{"compound": "orthorhombic VScO3", "space_group": "Ibca, no. 73", "method": "hybrid DFT (HSE06)", "remark": "the magnetic order is undecided", "largest atom-resolved magnetic moment [Bohr magnetons]": 1.55, "volume magnetization μ0M [T]": 0.42, "energy advantage of parallel spin alignment over the best alternative arrangement [meV per magnetic atom]": -1}
{"compound": "Li3FeIn2O6", "space_group": "C2/m", "method": "r2SCAN+U", "largest atom-resolved magnetic moment [Bohr magnetons]": 4.03, "volume magnetization μ0M [T]": 0.00, "energy advantage of parallel spin alignment over the best alternative arrangement [meV per magnetic atom]": -3}
{"compound": "Be4SbO7", "space_group": "F-43m", "method": "DFT (r2SCAN)", "largest atom-resolved magnetic moment [Bohr magnetons]": 0.14, "volume magnetization μ0M [T]": 0.10, "magnitude of the spin polarisation of the Fermi-level density of states [%]": 100, "energy advantage of parallel spin alignment over the best alternative arrangement [meV per magnetic atom]": 21}
{"compound": "HfMoN2", "space_group": "P4/mmm", "method": "DFT (r2SCAN)", "largest atom-resolved magnetic moment [Bohr magnetons]": 1.08, "volume magnetization μ0M [T]": 0.00, "magnitude of the spin polarisation of the Fermi-level density of states [%]": 0.00, "energy advantage of parallel spin alignment over the best alternative arrangement [meV per magnetic atom]": -101}
{"compound": "monoclinic VReOF5·4H2O", "space_group": "P21, no. 4", "method": "r2SCAN+U+rVV10", "largest atom-resolved magnetic moment [Bohr magnetons]": 1.60, "volume magnetization μ0M [T]": 0.00, "energy advantage of parallel spin alignment over the best alternative arrangement [meV per magnetic atom]": -1}
{"compound": "MnCoCuGe2", "space_group": "P3m1", "method": "DFT (r2SCAN)", "largest atom-resolved magnetic moment [Bohr magnetons]": 3.54, "volume magnetization μ0M [T]": 0.00, "magnitude of the spin polarisation of the Fermi-level density of states [%]": 0.00, "energy advantage of parallel spin alignment over the best alternative arrangement [meV per magnetic atom]": -35}
{"compound": "orthorhombic AlCoSc", "space_group": "Amm2, no. 38", "method": "DFT (r2SCAN)", "remark": "the magnetic order is undecided", "largest atom-resolved magnetic moment [Bohr magnetons]": 1.68, "volume magnetization μ0M [T]": 0.00, "magnitude of the spin polarisation of the Fermi-level density of states [%]": 0.00, "energy advantage of parallel spin alignment over the best alternative arrangement [meV per magnetic atom]": -1}
{"compound": "rhombohedral VAl3O6", "space_group": "R3, no. 146", "method": "r2SCAN+U", "largest atom-resolved magnetic moment [Bohr magnetons]": 1.53, "volume magnetization μ0M [T]": 0.00, "energy advantage of parallel spin alignment over the best alternative arrangement [meV per magnetic atom]": -2}
{"compound": "HgCr2S4", "space_group": "Fd-3m", "experimental value": "ordered moment = 2.71 μB (for Cr, 4.2 K), saturation moment per atom = 0.78 μB (spinel, in a saturating field, metamagnetic, spiral order in zero field)", "method": "DFT (r2SCAN)", "largest atom-resolved magnetic moment [Bohr magnetons]": 2.80, "volume magnetization μ0M [T]": 0.51, "energy advantage of parallel spin alignment over the best alternative arrangement [meV per magnetic atom]": 12}
{"compound": "monoclinic Fe4CaSrO7", "space_group": "Cc, no. 9", "method": "r2SCAN+U", "largest atom-resolved magnetic moment [Bohr magnetons]": 3.71, "volume magnetization μ0M [T]": 0.00, "energy advantage of parallel spin alignment over the best alternative arrangement [meV per magnetic atom]": -109}
{"compound": "YCoW2O8", "space_group": "P2", "method": "r2SCAN+U", "remark": "the magnetic order is undecided", "largest atom-resolved magnetic moment [Bohr magnetons]": 2.57, "volume magnetization μ0M [T]": 0.00, "energy advantage of parallel spin alignment over the best alternative arrangement [meV per magnetic atom]": -44}
{"compound": "monoclinic VCa2O3", "space_group": "C2/m, no. 12", "method": "r2SCAN+U", "largest atom-resolved magnetic moment [Bohr magnetons]": 2.25, "volume magnetization μ0M [T]": 0.00, "energy advantage of parallel spin alignment over the best alternative arrangement [meV per magnetic atom]": -89}
{"compound": "AgPbF6", "space_group": "P-1", "method": "DFT (r2SCAN)", "largest atom-resolved magnetic moment [Bohr magnetons]": 0.59, "volume magnetization μ0M [T]": 0.00, "energy advantage of parallel spin alignment over the best alternative arrangement [meV per magnetic atom]": -3}
{"compound": "BaDy2NiO5", "space_group": "Immm", "method": "hybrid DFT (HSE06)", "remark": "4f moments left out", "largest atom-resolved magnetic moment [Bohr magnetons]": 1.62, "volume magnetization μ0M [T]": 0.00, "energy advantage of parallel spin alignment over the best alternative arrangement [meV per magnetic atom]": -57}
{"compound": "pyrite-type manganese disulfide", "experimental value": "ordered moment = 5 μB (pyrite, for Mn)", "method": "DFT (r2SCAN)", "largest atom-resolved magnetic moment [Bohr magnetons]": 4.28, "volume magnetization μ0M [T]": 0.00, "energy advantage of parallel spin alignment over the best alternative arrangement [meV per magnetic atom]": -115}
{"compound": "cubic AlFe4Zr", "space_group": "F-43m, no. 216", "method": "DFT (r2SCAN)", "largest atom-resolved magnetic moment [Bohr magnetons]": 2.30, "volume magnetization μ0M [T]": 1.07, "magnitude of the spin polarisation of the Fermi-level density of states [%]": 22, "energy advantage of parallel spin alignment over the best alternative arrangement [meV per magnetic atom]": 72}
{"compound": "hexagonal Co4FePr", "space_group": "P-6m2, no. 187", "method": "DFT (r2SCAN)", "remark": "4f moments left out", "largest atom-resolved magnetic moment [Bohr magnetons]": 2.91, "volume magnetization μ0M [T]": 1.20, "magnitude of the spin polarisation of the Fermi-level density of states [%]": 53.5, "energy advantage of parallel spin alignment over the best alternative arrangement [meV per magnetic atom]": 73}
{"compound": "rhombohedral Ga2Co4FeV", "space_group": "R-3m, no. 166", "method": "DFT (r2SCAN)", "remark": "the magnetic order is undecided", "largest atom-resolved magnetic moment [Bohr magnetons]": 3.08, "volume magnetization μ0M [T]": 0.00, "magnitude of the spin polarisation of the Fermi-level density of states [%]": 0.00, "energy advantage of parallel spin alignment over the best alternative arrangement [meV per magnetic atom]": -1}
{"compound": "Fe2Pt", "space_group": "I41/amd", "method": "DFT (r2SCAN)", "largest atom-resolved magnetic moment [Bohr magnetons]": 3.14, "volume magnetization μ0M [T]": 1.85, "magnitude of the spin polarisation of the Fermi-level density of states [%]": 60, "energy advantage of parallel spin alignment over the best alternative arrangement [meV per magnetic atom]": 77.8}
{"compound": "MnCr2O4", "space_group": "Fd-3m", "experimental value": "saturation moment per atom = 0.171 μB (spinel, 4 K)", "method": "r2SCAN+U", "largest atom-resolved magnetic moment [Bohr magnetons]": 4.02, "volume magnetization μ0M [T]": 0.15, "energy advantage of parallel spin alignment over the best alternative arrangement [meV per magnetic atom]": -25.4}
{"compound": "CuMn2O6", "space_group": "P-31m", "method": "r2SCAN+U", "largest atom-resolved magnetic moment [Bohr magnetons]": 2.52, "volume magnetization μ0M [T]": 0.41, "magnitude of the spin polarisation of the Fermi-level density of states [%]": 100, "energy advantage of parallel spin alignment over the best alternative arrangement [meV per magnetic atom]": -67}
{"compound": "cubic Ga4Ni4La3", "space_group": "I-43m, no. 217", "method": "DFT (r2SCAN)", "largest atom-resolved magnetic moment [Bohr magnetons]": 0.25, "volume magnetization μ0M [T]": 0.07, "magnitude of the spin polarisation of the Fermi-level density of states [%]": 66, "energy advantage of parallel spin alignment over the best alternative arrangement [meV per magnetic atom]": 7}
{"compound": "orthorhombic CoCs3I5", "space_group": "Pnma, no. 62", "method": "r2SCAN+U+rVV10", "largest atom-resolved magnetic moment [Bohr magnetons]": 2.58, "volume magnetization μ0M [T]": 0.00, "energy advantage of parallel spin alignment over the best alternative arrangement [meV per magnetic atom]": -1}
{"compound": "D022 Pt3V", "experimental value": "saturation moment per atom = 0.025 μB (4.2 K, high-field magnetization to 150 kOe); Pt3V (phase not stated): ordered moment = 1 μB (for V, 1.7 K, atomically ordered)", "method": "DFT (r2SCAN)", "largest atom-resolved magnetic moment [Bohr magnetons]": 1.37, "volume magnetization μ0M [T]": 0.00, "magnitude of the spin polarisation of the Fermi-level density of states [%]": 0.00, "energy advantage of parallel spin alignment over the best alternative arrangement [meV per magnetic atom]": -21}